Simulation summary

| Formula | Space group | Case | Theory | Remark | Result | experiment |
|---|---|---|---|---|---|---|
| GaAlNP | P3m1 | - | GGA-PBEsol | - | arithmetic mean of the Voigt and Reuss shear moduli 51.11 GPa; VRH-averaged elastic modulus E 132.7 GPa; C11 163.8 GPa; C12 80.20 GPa; C13 62.37 GPa; C33 261.7 GPa | - |
| Nb4Ti2Mo3 | P-3m1 | - | r²SCAN | - | V/N 16.8 Å³ per atom | - |
| cesium indium selenide CsInSe2 | C2/c | - | r²SCAN | - | mean high-frequency relative permittivity 4.077; directionally averaged long-wavelength refractive index 2.019 | - |
| La-Al-Pb compound La2AlPb | Amm2 | - | GGA-PBEsol | without LO-TO splitting | top zone-centre optical mode 236 cm-1 | - |
| Ti-Ag-Au compound Ti2Ag5Au | Cmmm | - | EAM (force field) | doubtful: the cell and its end members may not have kept one structure | alloy formation enthalpy from the I4/mmm parent compounds TiAu3 and TiAg3 -8.008 meV/atom | - |
| Ga2Al2AsSb3 | Cm | - | r²SCAN | - | V/N 27.5 Å³ per atom | - |
| MgSbAs | I2_12_12_1 | - | HSE12s | - | conduction-band effective mass 0.19 m₀ | - |
| cesium niobium fluoride Cs2NbF4 | I4/mmm | - | r2SCAN-L | - | V/N 20.0 Å³ per atom | - |
| barium strontium arsenide BaSr2As2 | P-3m1 | - | r2SCAN0 | - | computed energy band gap 2.92 eV | - |
| europium iron cobalt phosphide EuFeCoP2 | I-4m2 | - | PBEsol+U+SOC | - | DOS within ~0.2 eV of EF 0.515 states/eV per atom; maximum spin magnetic moment on a single atom 6.653 Bohr magnetons; maximum absolute local orbital moment 0.102 Bohr magnetons | - |
| YAgSSe | Cmm2 | - | r²SCAN | - | lattice parameter a 9.186 Å; cell length b 9.682 Å; c-axis lattice parameter 4.173 Å; mass per unit volume 5.508 g/cm³; ⟨dNN⟩ 2.681 Å; average bond length from S to its 5 closest atoms 2.718 Å | - |
| lanthanum zinc silicide LaZnSi | P6_3/mmc | - | GGA-PBEsol | - | DOS within ~0.2 eV of EF 0.765 states/eV per atom; arithmetic mean of the Voigt and Reuss shear moduli 61.69 GPa; VRH-averaged elastic modulus E 148.7 GPa; C11 182.6 GPa; C12 44.29 GPa; C13 48.04 GPa | - |
| Ru-Al compound RuAl2 | I4/mmm | - | GGA-PBEsol | - | arithmetic mean of the Voigt and Reuss shear moduli 127.1 GPa; VRH-averaged elastic modulus E 308.2 GPa; C11 306.3 GPa; C12 120.7 GPa; C13 118.1 GPa; C33 284.9 GPa | - |
| Pd-Ni-Cu compound PdNiCu4 | P4/mmm | - | HSE | - | DOS within ~0.2 eV of EF 0.298 states/eV per atom | - |
| Hf-Rh-Zn compound Hf2RhZn | P4/mmm | - | GGA-PBEsol | - | frequency of the lowest Γ-point optical mode (negative values denote imaginary frequencies) 89.57 cm-1 | - |
| Cu3TaS3Te | R3m | +1.12% shear strain between [0001] and [1-100] | PET-MAD-S 1.6 (machine-learned potential) | - | frequency of the lowest Γ-point optical mode (negative values denote imaginary frequencies) 72.24 cm-1 | - |
| Ag-Cu-In compound AgCu4In | F-43m | - | r²SCAN | - | electrical resistivity at 300 K 8.0 uOhm cm | - |
| Ti3SO5 | P31m | - | SevenNet-0+D3(BJ) (machine-learned potential) | - | formation energy -2.66 eV per atom | - |
| HfRhPtMg | I-4m2 | - | HSE | - | computed energy band gap 0.00 eV | - |
| Hf2ZrSe4Te2 | P3m1 | at 1 GPa | HSE | - | DOS within ~0.2 eV of EF 0.095 states/eV per atom | - |
| LaY2LuO6 | P3m1 | -1.5% biaxial strain in the (0001) plane, other dimensions held | MACE-MPA-0 (machine-learned potential) | - | strain energy Es 7.375 meV/atom; mean in-plane stress σ∥ (positive = tensile) -5.772 GPa | - |
| CdAgCl3 | P-31m | - | LDA | doubtful | directional harmonic mean hole mass ⟨1/mh*⟩⁻¹ 1.103 m₀ | - |
| Sc-Hf-Ir compound ScHfIr2 | Fm-3m | - | GGA-PBEsol | - | computed energy band gap 0.00 eV | - |
| SnGeSb2S5 | R3m | - | r2SCAN+rVV10 | - | arithmetic mean of the Voigt and Reuss shear moduli 14.71 GPa; VRH-averaged elastic modulus E 37.85 GPa; C11 78.30 GPa; C12 34.01 GPa; C13 22.57 GPa; C33 21.62 GPa | - |
| cesium potassium sodium telluride CsKNa2Te2 | P-3m1 | - | PET-OMAD-S+D3(BJ) (machine-learned potential) | - | V/N 33.2 Å³ per atom | - |
| yttrium titanium oxide Y3TiO | Pm-3m | - | GGA-PBEsol | - | frequency of the lowest Γ-point optical mode (negative values denote imaginary frequencies) 134.8 cm-1 | - |
| lithium barium titanium oxide LiBa2TiO6 | Fm-3m | on the lattice of LiBa2RuO6 | SOGGA | - | computed energy band gap 0.00 eV | - |
| Pd7Cd | Fm-3m | - | r²SCAN | - | frequency of the lowest Γ-point optical mode (negative values denote imaginary frequencies) 91.30 cm-1 | - |
| calcium iridium silver carbide Ca2IrAgC | P4/mmm | - | PET-OMat-S (machine-learned potential) | - | V/N 20.6 Å³ per atom | - |
| MgTi2Sn | P4/mmm | - | GGA-PBEsol | - | formation energy -0.21 eV per atom | - |
| NiAs-type PtSn | - | +0.8% biaxial strain in the (11-20) plane | GGA-PBEsol | - | V/N 20.1 Å³ per atom | unstrained PtSn (P63/mmc): volume = 19.81 Å³/atom (diffraction) |
| BaSn2O3 | C2/c | - | GGA-PBEsol | - | formation energy -1.87 eV per atom | - |